Q: What does r2SCAN+rVV10 give for the (100) surface of LiTiO2 in I41/amd?
A: The work function Φ is 2.0 eV.

Task: estimate the HSEsol result for Ba₃Ga₂As₄ in Pnma (remark: without LO-TO splitting).
Answer: ω_max(Γ) 256 cm^-1

Task: estimate the r2SCAN+rVV10 result for ZnSnBi₂ in I4̄2d.
Answer: theoretical band gap Eg 0.0 eV

Q: What does r2SCAN+U give for Ba₂Cr₂Ti₄O₁₃ in C2/m?
A: The B0 is 142 GPa.

Q: What does r2SCAN give for Mn4FeGe in C2/m (no spin)?
A: The volume per atom is 11 Å3/atom.

Task: estimate the r2SCAN+rVV10 result for BaLaCuTe₃ in Pnma.
Answer: B0 37 GPa

Task: estimate the Boltzmann equation in the hybrid HSE06 result for SrCu3Mn4O12 in Im-3.
Answer: mean fractional phonon linewidth ⟨Γ/ω⟩ at T = 300 K from HSE06 0.9 %

Q: What does r2SCAN give for Sc₇BCl₁₂ in R3 (no spin)?
A: The crystal density is 2.85 g cm⁻³, the E_coh per atom is 4.63 eV per atom and the total DOS at the Fermi energy is 0.558 per eV per atom.

Q: What does r2SCAN give for Li₄ThGe₂ in P4₂/mnm?
A: The magnetization M is 0.0 μB per atom.

Q: What does PBEsol give for GaSiO₃ in P3̄1m?
A: The magnetization M is 0.0 μB per atom.

Task: estimate the r2SCAN result for Y2Mn2O7 in Fd-3m.
Answer: magnetization M 0.5 μB per atom
Experimentally, it has a saturation moment per atom of 0.4818 μB (powder, 5 K, magnetization versus field).

Task: estimate the r2SCAN+rVV10 result for cubic CsPbF₃.
Answer: crystal density 5.96 g cm⁻³, formation energy with respect to competing phases 22 meV per atom and E_coh per atom 4.03 eV per atom
Measurements on it find a density of 6 g/cm³.